Simulation summary

Q: What does SevenNet-0 (machine-learned potential) give for tetragonal Sr₂HfSnO₆ (P4/mmm, tetragonal)?
A: The formation enthalpy is -2.82 eV/atom.

Task: estimate the DFT (PBEsol) result for α-Zn₃P₂ (P4₂/nmc, tetragonal) (remark: doubtful: the gap is so narrow that the bands may be inverted).
Answer: electron effective mass 0.15 mₑ

Task: estimate the DFT (PBE) result for cubic BaZrO₃ (+1% [111] uniaxial strain, lateral dimensions fixed).
Answer: orientationally averaged electronic relative permittivity εr,∞ 4.880
Experiment gives unstrained BaZrO3 (Pm-3m) an electronic permittivity of 4.

Q: What does DFT-LDA give for Mg2Bi2O7 (C2/m) (remark: doubtful)?
A: The hole conductivity effective mass (directional harmonic mean) is 4.432 mₑ.

Task: estimate the revPBE result for an atomically thin sheet of Ti₂Sn₂WSe₁₀.
Answer: DOS near EF (about ±0.2 eV) 0.389 states/eV per atom

Task: estimate the DFT (PBE) result for tetragonal ZnMnF₄ (P4/mmm, tetragonal).
Answer: maximum zone-centre phonon frequency ω_max of the modelled cell 423.6 1/cm and largest single-site spin moment (m_max) 4.329 μ_B

Q: What does PBE+D3(BJ) give for trigonal SnSSe (P3̄m1, trigonal) (-2.4% biaxial (0001) strain at constant perpendicular cell length)?
A: The lowest ω_opt(Γ) (< 0 if imaginary) is 30.29 1/cm.

Q: What does DFT (PBE) give for rock-salt SrTe (Fm-3m)?
A: The bulk modulus is 32 GPa.
Experimentally, it has a bulk modulus of 40 GPa.

Q: What does HSE06@PBE give for monoclinic Cd₄S₂SeTe (Cm, monoclinic) (ε_biax = -2% in the (001) plane)?
A: The theoretical direct band gap is 1.103 eV.

Task: estimate the DFT (PBE) result for an atomically thin sheet of TaSnS₄ (both in-plane lattice constants changed by +3%).
Answer: theoretical band gap 0.00 eV

Q: What does PET-MAD-S 1.6 (machine-learned potential) give for Pb4SnSe5 (I4/mmm)?
A: The formation enthalpy is -0.63 eV/atom.

Q: What does DFT (PBEsol) give for KV2O5 (Pmmn)?
A: The formation enthalpy is -2.42 eV/atom.

Q: What does PET-OMat-S (machine-learned potential) give for WSiC2 (P3m1)?
A: The average volume per atom is 11.7 Å³/atom.

Task: estimate the rev-vdW-DF2 result for hexagonal In₂PBr (P6̄m2, hexagonal).
Answer: calculated density 3.990 g/cm³, mean distance to the closest neighbouring atom 2.730 Å, cell length a 4.185 Å, unit-cell parameter c 18.69 Å and average of the 3 shortest interatomic distances from the P site 2.490 Å

Q: What does r2SCAN meta-GGA give for cubic V₄AlSe₈ (F4̄3m, cubic) (using the V₄AlS₈ cell parameters) (remark: doubtful: the average over energy may be far from the value at the Fermi level itself, and can even change the other way)?
A: The near-EF spin polarization is -56.87 %.

Task: estimate the GFN1-xTB (tight binding) result for trigonal ZrWSe₂S₂ (P3m1, trigonal) (remark: doubtful: it relaxed to a cell whose proportions differ from the given one's by over 8%).
Answer: average volume per atom 20.1 Å³/atom

Task: estimate the DFT (PBEsol) result for SiGe (P21/m).
Answer: cell length a 5.534 Å, unit-cell parameter b 3.923 Å, unit-cell parameter c 7.848 Å, calculated density 3.927 g/cm³, mean distance to the closest neighbouring atom 2.374 Å and angle β between the conventional lattice vectors a and c 90.04 degrees

Task: estimate the SevenNet-l3i5 (machine-learned potential) result for orthorhombic ScPb₂TaO₆ (Pmm2, orthorhombic).
Answer: lowest ω_opt(Γ) (< 0 if imaginary) -65.24 1/cm

Task: estimate the DFT-LDA result for 1T-SnSe2 (P-3m1) (+1% uniaxial strain along [1-100]) (remark: without LO-TO splitting).
Answer: highest-frequency Γ mode without LO–TO splitting 242 1/cm

Q: What does DFT-LDA give for rhombohedral Al₄AsSb₃ (R3m, rhombohedral)?
A: The elastic modulus C13 is 31.05 GPa, the elastic modulus C33 is 118.5 GPa, the elastic modulus C44 is 30.17 GPa, the VRH Poisson's ratio is 0.260, the hardness (Vickers, empirical estimate) is 5.143 GPa and the speed of sound (longitudinal, polycrystalline) is 4.977 km/s.

Q: What does rSCAN give for Ga3AlN4 (P-43m) (-0.5% uniaxial strain along [111])?
A: The theoretical band gap is 2.81 eV.
In the lab, Al0.25Ga0.75N (alloy) shows an optical gap of 4.2 eV (film, nanostructure, 10 K, approximate absorption edge, waveguide layer in GaN quantum dot heterostructure, photoluminescence excitation).

Q: What does DFT (PBE) give for CoNi2Si6 (Immm) (-1.6% biaxial strain in the (001) plane)?
A: The DOS near EF (about ±0.2 eV) is 0.135 states/eV per atom.

Q: What does r2SCAN meta-GGA give for monoclinic Sr₂HfZrO₆ (P2₁/c, monoclinic) (remark: doubtful)?
A: The hole conductivity effective mass (directional harmonic mean) is 4.200 mₑ.

Q: What does SevenNet-0 (machine-learned potential) give for orthorhombic GeZrTi₂O₈ (Cmm2, orthorhombic)?
A: The average volume per atom is 11.1 Å³/atom.

Task: estimate the PET-OMAD-S (machine-learned potential) result for orthorhombic CdZn₃O₄ (Amm2, orthorhombic) (ε_biax = -1% in the (001) plane).
Answer: E_strained − E_unstrained 0.655 meV atom⁻¹ and ⟨σ∥⟩ (tension positive) -0.844 GPa

Q: What does GFN1-xTB (tight binding) give for face-centered cubic Ti?
A: The bulk modulus is 152 GPa.
Measurements on Ti (P63/mmc) find a bulk modulus of 109.4 GPa (isothermal, piston-cylinder compression).

Task: estimate the DFT-LDA result for TaCrMo2N4 (P-6m2) (-2.25% uniaxial strain along [11-20], other dimensions held).
Answer: DOS near EF (about ±0.2 eV) 0.440 states/eV per atom

Task: estimate the PET-OMAD-S (machine-learned potential) result for 3C-SiC (-1.5% [001] uniaxial strain).
Answer: average volume per atom 10.3 Å³/atom
In experiments on unstrained SiC (F-43m), the volume is 10.35 Å³/atom (diffraction).

Task: estimate the r2SCAN meta-GGA result for HfZrN2 (P4/nmm).
Answer: DOS near EF (about ±0.2 eV) 0.298 states/eV per atom

Q: What does DFT (PBE) give for NbC (F-43m) (+1.5% uniaxial strain along [111])?
A: The cell length a is 4.838 Å, the calculated density is 6.157 g/cm³, the mean distance to the closest neighbouring atom is 2.092 Å, the distance from carbon to the closest atom in its first coordination shell is 2.092 Å, the distance from carbon to the furthest atom in its first coordination sphere is 2.104 Å and the average strain perpendicular to the loading direction is -0.500 %.
When unstrained NbC (face-centred cubic, Fm-3m) is measured, the density is 7.82 g/cm³.

Task: estimate the TPSS result for CoPtPAs (Pmm2) (on the lattice of CoNiPAs).
Answer: theoretical band gap 0.00 eV

Task: estimate the PBE+U result for Sr3ZnVO6 (Cc).
Answer: theoretical gap between occupied and unoccupied bands at the sampled k-points (may overestimate the band gap, reported as 0 below 0.1 eV) 1.83 eV